DFT results

vdW-DF predicts that LiCaAlF6 (P312) has an atomic volume of 12.5 Å3/atom. As measured, LiCaAlF6 (P-31c) has a volume of 11.63 Å³/atom (diffraction). PBEsol predicts that Li4Pd3AuPb4 (C222) has an atomic volume of 20.4 Å3/atom. PBEsol gives Sc5In2N7 (C2/m) an atomic volume of 11.6 Å3/atom. PET-OMat-S (machine-learned potential) predicts that ScGaN2 (P3m1) (at 5 GPa) has an atomic volume of 12.8 Å3/atom.